{"compound": "Au2Zn3", "space_group": "#164", "method": "r2SCAN+rVV10", "calculated energy gap [eV]": 0.00}
{"compound": "Ta3NbN4", "space_group": "#187", "method": "DFT-HSE06", "calculated energy gap [eV]": 0.00}
{"compound": "SrCeCu2O4", "space_group": "#10", "method": "r2SCAN+U", "calculated energy gap [eV]": 1.65}
{"compound": "CdInGeAsSeCl2", "space_group": "#164", "method": "DFT-HSE06", "calculated energy gap [eV]": 1.68}
{"compound": "VMn3", "space_group": "#71", "method": "DFT-r2SCAN", "calculated energy gap [eV]": 0.00}
{"compound": "cubic perovskite LiBaH3", "method": "r2SCANh", "calculated energy gap [eV]": 3.46}
{"compound": "CaNiCuP2", "space_group": "#129", "method": "DFT-r2SCAN", "calculated energy gap [eV]": 0.00}
{"compound": "(BF3)(PF3)", "space_group": "P212121", "method": "DFT-HSE06", "calculated energy gap [eV]": 7.63}
{"compound": "2H-WTe2", "space_group": "#194", "method": "DFT-HSE06", "calculated energy gap [eV]": 1.24, "measured": "WTe2 (1T', 6-layer polytype): band gap = 0.06 eV (quantum spin Hall monolayer on bilayer graphene/6H-SiC, ARPES)"}
{"compound": "KBeH3", "space_group": "#194", "method": "DFT-r2SCAN", "calculated energy gap [eV]": 2.57}
{"compound": "AcN", "space_group": "#225", "method": "DFT-r2SCAN", "calculated energy gap [eV]": 0.00}
{"compound": "Fe7O12", "space_group": "Im-3", "method": "DFT-r2SCAN", "calculated energy gap [eV]": 0.55}
{"compound": "Ca2Y6SbSe7", "space_group": "Fm-3m", "method": "DFT-r2SCAN", "calculated energy gap [eV]": 0.00}
{"compound": "Zr5Fe24", "space_group": "#217", "method": "DFT-r2SCAN", "calculated energy gap [eV]": 0.00}
{"compound": "Hf(TeO3)2", "space_group": "#14", "method": "r2SCAN+rVV10", "calculated energy gap [eV]": 3.94}
{"compound": "NaTaO3", "space_group": "#167", "method": "DD-r2SCANH with spin-orbit coupling", "calculated energy gap [eV]": 4.87, "measured": "NaTaO3 (perovskite): band gap = 4.0 eV (approximate value)"}
{"compound": "CdSbO2Br", "space_group": "#63", "method": "DFT-r2SCAN", "calculated energy gap [eV]": 1.87}
{"compound": "K3CuSn2Si2", "space_group": "#59", "method": "DFT-HSE06", "calculated energy gap [eV]": 0.98}
{"compound": "delafossite AgAlO2", "space_group": "#166", "method": "DFT-HSE06", "calculated energy gap [eV]": 2.80, "measured": "band gap = 3.2 eV (3-layer polytype, powder, diffuse reflectance)"}
{"compound": "CsMoOBr2F3", "space_group": "#12", "method": "DFT-HSE06", "calculated energy gap [eV]": 2.32}
{"compound": "TaIrSn", "space_group": "F-43m", "system": "start: r²SCAN", "method": "GW (G0W0 from r2SCAN)", "calculated energy gap [eV]": 1.27, "measured": "optical gap = 2.4 eV (diffuse reflectance)"}
{"compound": "Ag2SiO3", "space_group": "#14", "method": "DFT-HSE06", "calculated energy gap [eV]": 1.91}
{"compound": "Y5NbMo2O16", "space_group": "P2/c", "method": "DFT-HSE06", "calculated energy gap [eV]": 2.89}
{"compound": "Sr3SiO5", "space_group": "#130", "method": "DFT-HSE06", "calculated energy gap [eV]": 5.56}